DFT results

formula; symmetry; system; method; remark; highest-frequency Γ mode without LO–TO splitting [1/cm]; experimental value
FIRb; I4/mmm; -; PET-MAD-S 1.6 (machine-learned potential); without LO-TO splitting; 280; -
K₂Li₂O₄Th; C2/m; under biaxial strain of -2.25% in the (001) plane, other dimensions fixed; PBEsol; without LO-TO splitting; 571; -
Ga₂Se₂SrTe₂; Cccm; -; HSE06; without LO-TO splitting; 269; -
moncheite (platinum ditelluride); -; shear strain of +0.75% between the [11̄00] and [112̄0] directions; HSE06; without LO-TO splitting; 177; -
silver nitrate; R3̄c; -; PBEsol; without LO-TO splitting; 1308; -
bismuth tetratitanate; C2/m; +1% [010] uniaxial strain; r2SCAN; without LO-TO splitting; 897; -
As₂Ga₄NSb; I4̄; -; PET-MAD-S 1.6 (machine-learned potential); without LO-TO splitting; 504; -
stannite Cu₂SiTe₄Zn; I4̄2m; +2.4% equibiaxial strain in (100); LDA; without LO-TO splitting; 346; -
CdOSZn; P4/nmm; -; r2SCAN; without LO-TO splitting; 588; -
tetragonal zircon bismuth vanadate; -; -; r2SCAN; without LO-TO splitting; 877; highest zone-centre phonon = 858 cm⁻¹ (Raman)
ordered Cd₀.₅Zn₀.₅Se₀.₇₅Te₀.₂₅; C2; -; Stillinger-Weber (force field); without LO-TO splitting; 313; -
MoSe₄Sr; I4₁/a; -; r2SCAN; without LO-TO splitting; 352; -